Calculated properties

L21 Ru$_{2}$VGe
functional: PBE+D3
lattice constant a: 5.962 Å

BaSm$_{2}$Ti$_{4}$O$_{12}$ (Pm)
functional: HSE06+D3
lattice constant a: 12.065 Å
lattice constant b: 7.539 Å
lattice constant c: 22.144 Å
cell angle β: 90.37 degrees

hexagonal cupric sulfide
functional: BEEF-vdW
lattice constant a: 3.843 Å
lattice constant c: 16.678 Å
measured: a = 3.792, c = 16.34 Å (covellite, 298 K, X-ray diffraction)

EuO (Fm-3m)
functional: rVV10
lattice constant a: 5.064 Å
measured: a = 5.141 Å

Y$_{5}$Si$_{3}$ (P6$_{3}$/mcm)
functional: PBE0
lattice constant a: 8.436 Å
lattice constant c: 6.374 Å
measured: a = 8.4, c = 6.3 Å (D8_8)

RbY(TeO$_{3}$)$_{2}$ (Pnma)
functional: r2SCAN+D4
lattice constant a: 13.700 Å
lattice constant b: 6.062 Å
lattice constant c: 8.524 Å
measured: a = 13.728, b = 6.041, c = 8.632 Å (298 K, diffraction, on the paper's own axes)

Zr$_{5}$Sn$_{3}$ (P6$_{3}$/mcm)
functional: BLYP
lattice constant a: 8.654 Å
lattice constant c: 5.895 Å
measured: a = 8.461 Å (Mn5Si3 type)

otavite (cadmium(II) carbonate)
functional: PBE+D3
lattice constant a: 4.989 Å
lattice constant c: 16.325 Å
measured: a = 4.92, c = 16.295 Å (powder XRD)

wurtzite BeO (P63mc)
functional: RPBE
lattice constant a: 2.734 Å
lattice constant c: 4.439 Å
measured: a = 2.69, c = 4.34 Å (bromellite, wurtzite type)

zinc-blende ZnS (F-43m)
functional: PBE
lattice constant a: 5.444 Å
measured: a = 5.406 Å (sphalerite, synthetic)

Th$_{7}$Rh$_{3}$ (P6$_{3}$mc)
functional: OFR2
lattice constant a: 9.913 Å
lattice constant c: 6.232 Å
measured: a = 10.028, c = 6.293 Å (diffraction)

Pb3BiV3O12 (Cc)
functional: r2SCAN+D3
lattice constant a: 10.721 Å
lattice constant b: 15.156 Å
lattice constant c: 9.280 Å
cell angle β: 125.28 degrees